Within r2SCANh, C10H12N2O8S2 [P-1] is found to have a computed smallest direct gap of 4.785 eV. A free-standing 2D crystal of ScGeBiTe₄ was studied in HSE06, where its computed smallest direct gap equals 1.277 eV and its hole mass (harmonic mean over directions) equals 0.391 m_e. Tl₂SeCl₄Br₂ [I4/mmm] (biaxially strained by +3% in the (001) plane) was studied in r2SCAN, where its computed smallest direct gap equals 2.511 eV. Within HSE06@PBE, ZnS (zinc sulfide) [P6₃/mmc] is found to have a computed smallest direct gap of 2.812 eV. Experiment gives ZnS (zincblende, F-43m) a band gap of 3.8 eV (direct). Within r2SCAN, a free-standing 2D crystal of ordered In₀.₇₅Ga₀.₂₅Te (ε = +1.5% along the shortest lattice translation, zero transverse strain) is found to have a computed smallest direct gap of 1.561 eV. RbAlAsH [P6₃mc] (fixed RbAlPH cell) was studied in PBEsol, where its computed smallest direct gap equals 2.267 eV. Within mTASK, Ta2O5 [C2/m] (remark: doubtful: a label or description may not fit the structure that was computed) is found to have a computed smallest direct gap of 4.531 eV. Experimentally, Ta2O5 (Amm2) has a band gap of 4.0 eV (powder, diffuse reflectance). AlB4N3P2 [R3m] was studied in evGW@r2SCAN, where its computed smallest direct gap equals 2.789 eV and its median energy of the optical transitions equals 9.197 eV. C₈H₈ClNO₆ [P1̄] was studied in r2SCAN+rVV10, where its computed smallest direct gap equals 3.015 eV. Within SCAN, Mg₄CdZnS₆ [P2/m] is found to have a computed smallest direct gap of 2.221 eV. Within HSE06, Li₅PO [P4/mmm] is found to have a computed smallest direct gap of 2.155 eV and a hole mass (harmonic mean over directions) of 0.372 m_e. Within r2SCAN, CdAsP [C2] is found to have a computed smallest direct gap of 1.419 eV. CBr₄N₂S₃ [Pna2₁] (external pressure of 3 GPa) was studied in LDA, where its computed smallest direct gap equals 1.159 eV. ordered Ba₁.₅Sr₀.₅GeO₄ [Amm2] (shear strain of +3% between the [100] and [010] directions) was studied in HSE06, where its computed smallest direct gap equals 4.421 eV, its energy relative to the unstrained cell equals 2.277 meV/atom and its shear stress equals 1.701 GPa. CsCaSbCl6 [P312] was studied in HSE06, where its computed smallest direct gap equals 4.463 eV. Within PBEsol, SiP₂O₇ (silicon pyrophosphate) [P6₃/m] (biaxially strained by -1% in the (0001) plane) is found to have a computed smallest direct gap of 6.068 eV.